Bi2O2Se (space group I4/mmm), (101) surface, 11.1 Å film
functional: GGA-PBEsol
ionization energy: 4.60 eV
measured: Bi2O2Se (I4/mmm): ionisation energy = 5.1 eV (n-type, valence band level)

TaNbCo6 (space group Fm-3m), Mo substituting for Ta, 1 in 4
functional: r2SCAN+rVV10
density of states within about 0.4 eV of the Fermi level: 0.823 states/eV per atom

rock-salt CsCl (space group Fm-3m), (001) surface, 10.3 Å film
functional: HSE
ionization energy: 6.67 eV
measured: CsCl (Pm-3m): ionisation energy = 7.71 eV (photoelectric threshold)

B4 MgO(11-20) surface, 16.5 Å film
functional: r²SCAN
mean distance to the nearest neighbour: 1.949 Å
distance between the film's outermost nuclei: 14.74 Å
shortest distance between two atoms: 1.896 Å

rhombohedral GaAlO3 (space group R3m), free-standing 2D crystal, 1 layer
functional: r2SCAN+D3(BJ)
remark: doubtful
ionization energy: 8.86 eV

rhombohedral Pb5S3SeTe (space group R3m)
functional: GGA-PBE
theoretical smallest direct gap: 0.383 eV

CrB-type CaSi (space group Cmcm), (100) surface, 11.2 Å film
functional: DFT-LDA
work function: 3.67 eV

NiAs-type SnCu, neutral Sn_Cu, 32-atom cell
functional: r²SCAN
remark: doubtful
density of states within about 0.4 eV of the Fermi level: 0.314 states/eV per atom

rhombohedral ordered Ge0.9Si0.1 (space group R3m), Sb_Ge (site 4 of 9), 1 in 36
functional: PET-MAD-S 1.6 (machine-learned potential)
substitution energy: 0.75 eV

orthorhombic SrTiO3 (space group Imma), F_O (6-fold site), 8.33% F
functional: GGA-PBE
theoretical widest gap near the Fermi level: 2.100 eV
theoretical gap between filled and empty levels: 0.000 eV
measured: SrTiO3 (Pm-3m): band gap = 3.26 eV (an indirect gap, at a low temperature, by optical absorption, on a single crystal)

hexagonal NbZrN2(11-20) surface (space group P-6m2), 4.6 Å film
functional: r²SCAN
work function: 3.81 eV

orthorhombic ZrCoH3 (space group Cmcm)
functional: GGA-PBEsol
volume: 7.6 Å³/atom

orthorhombic Ta2O5 (space group Pmmn), Mo_Ta, 25% Mo
functional: HSEsol
remark: doubtful: the moment doesn't fit the electron count, so bands are partly filled on this k-mesh
theoretical widest gap near the Fermi level: 1.427 eV
theoretical gap between filled and empty levels: 0.000 eV
net spin moment of the cell: 0.877 μB
largest spin moment on one atom: 0.808 μB
measured: undoped Ta2O5 (phase not stated): band gap = 3.85 eV (crystalline)

Cu2O (space group Pn-3m), (111) surface, 9.8 Å film
functional: r²SCAN
ionization energy: 4.81 eV
measured: ionisation energy = 5.62 eV (cuprite, simple cubic, (111) face, 300 K, photoemission with 6 eV laser light)

BiTeI, Si substituting for Bi in a sheet, under +0.75% of biaxial strain in its plane, 8.33% Si
functional: GGA-PBE
remark: doubtful
electron affinity: 4.86 eV

rhombohedral ordered Ga0.5Al0.5N (space group R-3m)
functional: HSE06@PBE
theoretical band gap: 3.36 eV

γ-GaSe (space group R3m), sheet, 3 layers
functional: rev-vdW-DF2
remark: doubtful
ionization energy: 5.44 eV
measured: GaSe (phase not stated): ionisation energy = 5.4 eV

cubic RuCoNiAl(110) surface (space group F-43m), 4.1 Å film
functional: GGA-PBEsol
theoretical band gap: 0.00 eV

TiSnS4 (space group Imma), (110) surface, 7.5 Å film
functional: RPBE
remark: doubtful: it includes the strain energy of another functional's geometry
surface energy: 0.11 J/m2

NdRh2Si2 (space group I4/mmm), (100) surface, 8.1 Å film
functional: GGA-PBEsol
remark: doubtful
density of states within about 0.2 eV of the Fermi level: 0.614 states/eV per atom

3R-MoSe2
functional: r²SCAN
mean electron mass: 0.57 m_e
measured: MoSe2 (P63/mmc): electron mass = 0.8 m_e (monolayer)

delafossite CuAlO2 (space group R-3m), Zn_Al, under +0.8% of biaxial strain in the (0001) plane, 1 in 7
functional: GGA-PBEsol
theoretical gap between filled and empty levels: 0.000 eV

trigonal ordered Ga0.75Al0.25N (space group P3m1), Ge_N (site 3 of 4), 1 in 16
functional: r²SCAN
remark: doubtful: it includes the strain energy of another functional's geometry
substitution energy: 6.01 eV

PdAu2 (space group Cmcm), (001) surface, 4.1 Å film
functional: DFT-LDA
work function: 5.65 eV

monoclinic TiGeSi (space group C2/c)
functional: PET-OMAD-S (machine-learned potential)
volume: 14.6 Å³/atom

rhombohedral Sn3GeSi4C8 (space group R3m)
functional: GGA-PBEsol
theoretical band gap: 0.84 eV

orthorhombic Zr4Co2FeNiIn2 (space group Amm2)
functional: r²SCAN
remark: doubtful: it includes the strain energy of another functional's geometry
energy of formation: -0.28 eV/atom

tetragonal MoGeSi (space group I4mm), neutral V_Mo, 27-atom cell
functional: AM05
density of states within about 0.4 eV of the Fermi level: 0.167 states/eV per atom

cubic Ge5C3 (space group P-43m)
functional: DFT-LDA
bulk modulus: 146 GPa

La3YAl4O12 (space group Im-3m)
functional: DFT-LDA
remark: doubtful: it includes the strain energy of another functional's geometry
energy of mixing from LaAlO3 and YAlO3 in the Pm-3m structure: 4.914 meV/atom

Na2LiN3C3O3 (space group Cm)
functional: SCAN
hole mass (harmonic mean over directions): 2.478 m_e

trigonal Mg2SnZn3S3Se3(10-10) surface (space group P31m), 12.1 Å film
functional: r²SCAN
electron affinity: 3.32 eV